ScHOSe (P2_1/m, #11) was studied in hybrid DFT (HSE06) (remark: doubtful), where its orientationally averaged effective hole mass (harmonic average) equals 0.622 m_0. Within DFT (r2SCAN), Ta3W3Mo2 intermetallic (Immm, #71) (uniaxial [001] strain of +2.4%) is found to have a maximum distance from Ta to its first-shell neighbors of 2.866 Å and an average transverse strain of -0.733 %. Within PET-OMat-S (machine-learned potential), Ni2Cu3In5 (P3m1) is found to have a ΔEf of 0.15 eV atom⁻¹. Within r2SCAN+D3(BJ), Sb3S3O2 (I4/mmm, #139) is found to have a volume of 18.7 Å³/atom. Within TASK, cadmium metaniobate (C2/m, #12) ((001) biaxial strain, ε = -3.6%) is found to have a strong-absorption onset (α = 10 μm⁻¹) of 5.082 eV, a reflectivity R(λ = 589 nm) of 12.49 %, a RI at 589 nm of 2.093, a 589 nm extinction coefficient of 0.000, a RI at 193 nm of 2.453 and a 193 nm extinction coefficient of 1.276. Within PET-OMat-S (machine-learned potential), Nb3Al4 intermetallic (I4/mmm, #139) is found to have a ΔEf of -0.11 eV atom⁻¹. the yttrium gallium nitride Y5Ga3N8 (C222, #21) was studied in DFT-LDA, where its orientationally averaged effective hole mass (harmonic average) equals 0.433 m_0. Within PET-OMAD-S (machine-learned potential), AsSe2 (R-3m, #166) (remark: doubtful: it includes the strain energy of another functional's geometry) is found to have a ΔEf of -0.04 eV atom⁻¹. Within DFT (PBEsol), Ni2AuIn intermetallic (P4/mmm, #123) ((100) biaxial strain, ε = -0.75%) is found to have a mean density of states in a window of roughly ±0.2 eV centred on EF of 0.319 states/eV per atom, a mean Fermi velocity ⟨vF⟩ of 4.024 10⁵ m/s, an energy relative to the unstrained structure of 1.295 meV atom⁻¹ and an average of the two in-plane principal stresses (tension taken as positive) of -1.835 GPa. Within HSE06+D3, C30H12O4 (P-1, #2) (at a pressure of 2 GPa) is found to have a theoretical minimum direct band gap of 2.005 eV and an orientationally averaged effective hole mass (harmonic average) of 1.454 m_0. Experiment gives C30H12O4 (P-1) an optical gap of 2.2 eV (film, UV-vis absorption onset). Within hybrid DFT (HSE06), Na2Zn2GeSn (P-6m2) (on the lattice of Sr2Zn2GeSn) is found to have a theoretical band gap of 0.00 eV. Within rVV10, C4H3BrN2 (P2_1/c, #14) (at a pressure of 1 GPa) is found to have a minimum optical phonon frequency ω_min at the Γ point (imaginary modes negative) of 27.21 1/cm. ZrPt2S2Se4 (P-3m1, #164) was studied in r2SCAN+D3(BJ), where its calculated density equals 7.255 g/cc, its mean nearest-neighbour (NN) spacing equals 2.527 Å, its unit cell dimension a equals 3.698 Å, its unit-cell edge length c equals 16.65 Å and its average nearest-neighbor distance at the 6-coordinate Zr site equals 2.572 Å. Within DFT (r2SCAN), MgBe3Ge4P8 (C2, #5) ((001) biaxial strain, ε = -2.25%) (remark: doubtful) is found to have a CBM effective mass of 0.35 m_0. the zirconium carbide Zr2C3 (Cmcm, #63) (at the lattice parameters of Zr2B3) was studied in DFT-LDA, where its mean density of states in a window of roughly ±0.2 eV centred on EF equals 0.283 states/eV per atom. zinc-blende ZnPo was studied in DFT-LDA, where its isotropic shear modulus μ (Hill approximation) equals 15.21 GPa, its E_VRH equals 40.78 GPa, its elastic stiffness c11 equals 54.61 GPa, its elastic stiffness c12 equals 36.76 GPa, its elastic stiffness c44 equals 21.73 GPa and its νH equals 0.341.